crystal; space group; system; functional; remark; result; measured
B₂NP; P-6m2; at 1 GPa; PBE+D3(BJ); without LO-TO splitting; highest phonon wavenumber at q = 0 (without LO–TO splitting) 1355 cm⁻¹; -
TaNbP2; Imm2; +2.4% biaxial strain in the (010) plane, other dimensions held; DFT-PBE; -; calculated band gap 0.00 eV; -
Ti₃MoSi₂C₆; C2; -1% biaxial strain in the (001) plane; DFT (LDA); -; density of electronic states g(E) within roughly 0.4 eV on either side of the Fermi level 0.443 states/eV per atom; -
CdAl2Se2Te2; C2; -; DFT-PBEsol; -; atomic volume 28.6 Å³/atom; -
LuYO3; P3m1; +1% uniaxial strain along [11-20]; AM05; -; atomic volume 12.8 Å³/atom; -
Ba3GeO5; I4/mcm; -; DFT-r2SCAN; -; formation energy -2.74 eV/atom; -
Pb₂SnTi₃O₉; P4/mmm; -; DFT-PBE; doubtful; CBM effective mass 0.66 mₑ; -
Cs₂Se; P6₃/mmc; -; DFT-PBEsol; -; "elastic stiffness c33 22.64 GPa; elastic stiffness c44 9.39 GPa"; -
CaFCl; F-43m; -; DFT-PBEsol; -; calculated lowest direct bandgap 6.181 eV; -
rutile-type MgF₂; -; -; PBE+D3(BJ); -; atomic volume 11.2 Å³/atom; volume = 10.87 Å³/atom (diffraction)
Zr₃TaAl₂C₂; P3m1; +1.5% uniaxial strain along [0001], other dimensions held; LAK; -; density of electronic states g(E) within roughly 0.2 eV on either side of the Fermi level 0.334 states/eV per atom; -
Bi₃InGa₂N₆; P3m1; -; PET-OMAD-S (machine-learned potential); -; wavenumber of the lowest-lying optical phonon at the Brillouin zone centre (negative if imaginary) -37.84 cm⁻¹; -